{"compound": "hcp Hf", "method": "revPBE+D3", "isotropic shear modulus [GPa]": 60.3, "isotropic Young's modulus [GPa]": 153, "isotropic Poisson's ratio": 0.272, "elastic constant C11 [GPa]": 192, "elastic constant C12 [GPa]": 71.3, "elastic constant C13 [GPa]": 67.9, "observed": "shear modulus = 56 GPa (hcp), Young's modulus = 138 GPa (hcp, 294 K), Poisson's ratio = 0.26 (hcp), C11 = 181 GPa (experimental value quoted from Landolt-Börnstein), C12 = 77.2 GPa (single crystal, 300 K), C13 = 66 GPa (hexagonal, single crystal, 298 K)"}
{"compound": "B1 NaF", "method": "PET-OMat, harmonic, on a structure that the potential relaxed and DFT didn't", "remark": "without LO-TO splitting", "top optical phonon [cm-1]": 228, "observed": "highest zone-centre phonon = 250.5 cm⁻¹"}
{"compound": "MoOCl₂", "space_group": "No. 12", "method": "PBE", "volume [Å³/atom]": 23}
{"compound": "GaNb₄S₈", "space_group": "No. 216", "method": "vdW-DF-cx", "volume [Å³/atom]": 19, "observed": "volume = 19.14 Å³/atom (293 K, diffraction)"}
{"compound": "LaNi", "space_group": "No. 63", "method": "vdW-DF2", "volume [Å³/atom]": 25}
{"compound": "wurtzite InN", "space_group": "P63mc", "method": "PBE0", "energy of formation [eV/atom]": 0.0, "observed": "formation enthalpy = -4.6 kcal/mol (wurtzite, 298 K)"}
{"compound": "cubic NaClO₃", "method": "vdW-DF-cx", "elastic constant C33 [GPa]": 49.2, "elastic constant C44 [GPa]": 11.7, "elastic constant C66 [GPa]": 11.7, "observed": "C44 = 11.56 GPa (single crystal)"}
{"compound": "chalcopyrite ZnGeAs₂", "method": "r2SCAN", "computed least direct gap [eV]": 0.60, "observed": "band gap = 1.16 eV (chalcopyrite)"}
{"compound": "rocksalt NaBr", "method": "r²SCAN+D4", "lattice constant a [Å]": 5.924, "observed": "a = 5.94 Å (NaCl structure, x-ray diffraction)"}
{"compound": "B1 MgS", "method": "r²SCAN+D3", "TO phonon at Γ [cm⁻¹]": 250, "observed": "zone-centre TO phonon = 237 cm⁻¹ (NaCl type)"}
{"compound": "TaNi3", "space_group": "P21/m", "method": "revPBE+D3", "volume [Å³/atom]": 12, "observed": "TaNi3 (Pmmn): volume = 12.34 Å³/atom (diffraction)"}
{"compound": "Pb2(VO)3(SeO3)5", "space_group": "Pnma", "system": "on the r2SCAN+U structure", "method": "r²SCAN0", "computed least direct gap [eV]": 5.10}
{"compound": "L21 Ni₂MnSn", "method": "r²SCAN+D4", "lattice constant a [Å]": 6.002, "observed": "a = 6.048 Å (L2_1 (Heusler))"}
{"compound": "KPb2Cl5", "space_group": "P21/c", "method": "LDA", "volume [Å³/atom]": 25, "observed": "volume = 27.44 Å³/atom (diffraction)"}
{"compound": "InAlP₂", "space_group": "No. 122", "system": "single point on the r2SCAN geometry", "method": "G0W0 and the Wannier-Mott model, for the lowest exciton, which may be dark or indirect", "remark": "with the binding by the Wannier–Mott model", "computed optical gap [eV]": 2.53, "observed": "Al0.5In0.5P (alloy, F-43m): smallest direct gap = 2.61 eV (film, 6e+17 carriers per cm³, p-type cladding layer in laser structure, photoreflectance)"}
{"compound": "orthorhombic K₂SO₄", "method": "PBE+D3", "energy of formation [eV/atom]": -2.0, "observed": "formation enthalpy = -2.123 eV/atom (298 K)"}